DFT results

ordered WGe0.5Si1.5 [P4/nmm] by PET-OMAD-S (machine-learned potential) → formation energy -0.32 eV atom⁻¹
InGa3Al3Sb7 [R3m] by DFT-PBEsol → G_VRH 27.53 GPa, Young's modulus E in the Hill approximation 69.92 GPa, elastic modulus C11 91.10 GPa, elastic modulus C12 32.93 GPa, elastic modulus C13 27.16 GPa, elastic modulus C33 98.93 GPa
MgCdS2 [Pmmn] by MS-B86bl → calculated smallest direct gap 1.950 eV
Na3MnH6 [R-3], -2.4% biaxial strain in the (11-20) plane by r2SCAN+rVV10 → magnetic moment 0.20 μB/atom
fct FePt by HISS → density of states within about 0.2 eV of the Fermi energy 0.289 states/eV per atom, spin polarisation near the Fermi level -38.56 %, largest on-site spin moment 3.534 Bohr magnetons [experimental value: ordered moment 2.8 μB (for Fe, by neutron diffraction, on a bulk sample)]
Ti3S2Se4 [P-3m1] by rev-vdW-DF2 → cell volume per atom 20.7 A^3/atom
LaNiSiN [P4/nmm] by DFT-r2SCAN → elastic modulus C33 282.7 GPa, elastic modulus C44 81.02 GPa, ν_VRH 0.290, longitudinal sound speed in the polycrystalline material 6.124 km s⁻¹, speed of sound (shear waves, polycrystal) 3.331 km s⁻¹, Debye temperature derived from elastic moduli 446.4 K
IrRu [Pm-3m] by DFT-PBEsol → density of states within about 0.2 eV of the Fermi energy 1.906 states/eV per atom, mean carrier speed at the Fermi energy 3.232 10⁵ m/s, spin polarisation near the Fermi level 10.46 %, largest on-site spin moment 0.418 Bohr magnetons